[DFT (r2SCAN)] monoclinic TaNb2VC2 [No. 8], uniaxial strain ∥ [100]: +2.4%: longest Ta–X distance (X = first-shell neighbor) = 2.168 Å, mean transverse strain ε_trans = -0.785 %
[DFT (r2SCAN)] trigonal NaFeVF6 [No. 150]: largest on-site spin moment = 3.770 μ_B
[DFT (PBE)] hexagonal Sc2SeTe2 [No. 187], ε_biax = +2% in the (0001) plane, all other strains zero (remark: doubtful): mean density of states in a window of roughly ±0.2 eV centred on EF = 0.056 states/eV per atom
[GFN1-xTB (tight binding)] ZB indium phosphide, uniaxial strain ∥ [001]: +2.4%: energy difference ΔE with respect to the unstrained lattice = 2.314 meV per atom, uniaxial normal stress (compression negative) = 1.195 GPa
[DFT (PBEsol)] monoclinic Na6ZnGe2 [No. 12]: volume = 25 Å3/atom
[DFT-LDA] monoclinic Fe3CoNi8 [No. 10]: mean density of states in a window of roughly ±0.4 eV centred on EF = 0.950 states/eV per atom, spin polarization ratio near the Fermi energy = -44.49 %, largest on-site spin moment = 2.669 μ_B
[DFT-LDA] rhombohedral ordered Cd0.5Zn0.5S0.5Se0.5 [No. 160]: second-order elastic constant C33 = 118.5 GPa, second-order elastic constant C44 = 20.03 GPa
[DFT (PBEsol)] trigonal ordered CuGa0.5Al0.5O2 [No. 164], ε_biax = +2.4% in the (0001) plane, all other strains zero: lowest optical phonon frequency at Γ (imaginary shown as negative) = 66.10 cm⁻¹, average ε∞ = 5.668
[EAM (force field)] FeCo4Ni [P3m1], +1% biaxial strain in the (0001) plane: energy difference ΔE with respect to the unstrained lattice = 2.254 meV per atom, average of the two in-plane principal stresses (tension taken as positive) = 3.151 GPa
[DFT (PBEsol)] orthorhombic NiSn [No. 62], uniaxial strain ∥ [001]: -0.75%: volume = 16 Å3/atom [experiment: unstrained NiSn (P63/mmc): volume = 18.18 Å³/atom (diffraction)]
[PET-OMat-S (machine-learned potential)] rhombohedral ordered Ge0.75Si0.25 [No. 160], (0001) biaxial strain, ε = -0.75%: volume = 23 Å3/atom
[DFT (r2SCAN)] cubic MnFePt6 [No. 225]: second-order elastic constant C44 = 112.7 GPa, largest on-site spin moment = 4.082 μ_B, Poisson's ratio from the Hill-averaged bulk and shear moduli = 0.335, speed of sound (longitudinal, polycrystalline) = 4.428 km s⁻¹, polycrystalline transverse sound velocity = 2.208 km s⁻¹, Debye characteristic temperature from elastic data = 300.3 K
[DFT (PBEsol)] InPb2NbO6 [P4/mmm]: volume = 14 Å3/atom
[DFT (PBEsol)] Fe3C [Pnma], -0.75% biaxial strain in the (100) plane: theoretical VBM–CBM gap = 0.0 eV [experiment: unstrained Fe3C (Pnma): band gap = 0 eV (a metal, no gap)]
[HSE06+D3(BJ)] MgSnO2 [P4mm], at 4 GPa: theoretical minimum vertical band gap = 2.480 eV
[DFT (PBEsol)] Fe3Co2Ni [P4/mmm], -1.2% biaxial strain in the (001) plane: strain component in the direction normal to (001) = 2.055 %
[DFT-LDA] trigonal ordered AlP0.5As0.5 [No. 156], uniaxial strain ∥ [0001]: -3%: theoretical minimum vertical band gap = 1.539 eV
[DFT-LDA] TaVF [Cm], +1% biaxial strain in the (001) plane: cell parameter a = 4.417 Å, lattice parameter b = 3.089 Å, lattice parameter c = 5.784 Å, density ρ = 10.62 g/cm³, mean nearest-neighbor separation = 2.111 Å, minimum first-shell distance around V = 2.029 Å
[HSE06@PBE] monoclinic ordered Ge1.5Si1.5N4 [No. 5], uniaxial strain ∥ [100]: +3.6%: theoretical VBM–CBM gap = 3.9 eV
[MACE-MPA-0 (machine-learned potential)] rhombohedral CuScSn2O6 [No. 146] (remark: without LO-TO splitting): highest-frequency Γ mode without LO–TO splitting = 584 cm⁻¹
[DFT (PBEsol)] HfSnO4 [Cmmm], -2.25% biaxial strain in the (001) plane: static dielectric constant ε0 = 17
[PET-OMat-S (machine-learned potential)] lanarkite-type dilead molybdate, uniaxial strain ∥ [010]: -2%: energy difference ΔE with respect to the unstrained lattice = 1.227 meV per atom, uniaxial normal stress (compression negative) = -1.058 GPa
[DFT-LDA] monoclinic IrRhPd2 [No. 12], uniaxial strain ∥ [001]: -1%: theoretical VBM–CBM gap = 0.0 eV
[rev-vdW-DF2] TiZrTe4 [P2/m], -2.4% uniaxial strain along [010]: theoretical VBM–CBM gap = 0.0 eV
[DFT (r2SCAN)] orthorhombic Ni5AgIn6 [No. 47]: mean density of states in a window of roughly ±0.4 eV centred on EF = 0.502 states/eV per atom
[DFT (PBE)] BaPbTi2O6 [Amm2], +1.5% biaxial strain in the (001) plane, other dimensions held: theoretical VBM–CBM gap = 2.4 eV
[GW (G₀W₀@PBEsol)] rhombohedral ordered Mg0.5Zn0.5SiO3 [No. 146]: theoretical VBM–CBM gap = 7.5 eV
[revTPSS] hexagonal WSeTe [No. 187] (remark: doubtful: it includes the strain energy of another functional's geometry): total-energy difference E − E(ordered P63mc) = 4.250 meV per atom
[PET-OMat-S (machine-learned potential)] Sr2CdP2 [Ibam]: lowest optical phonon frequency at Γ (imaginary shown as negative) = 70.62 cm⁻¹
[DFT (PBE)] MgZn2O3 [P3m1], -1.5% biaxial strain in the (10-10) plane: lattice parameter c = 15.51 Å, density ρ = 4.627 g/cm³, mean nearest-neighbor separation = 1.988 Å, minimum first-shell distance around Zn = 1.993 Å, longest Zn–X distance (X = first-shell neighbor) = 2.012 Å, strain component in the direction normal to (10-10) = 1.547 %
[DFT (r2SCAN)] WSSe, atomically thin sheet: theoretical VBM–CBM gap = 2.0 eV
[DFT (PBEsol)] Ni4Cu3In7 [P3m1] (remark: doubtful): theoretical VBM–CBM gap = 0.0 eV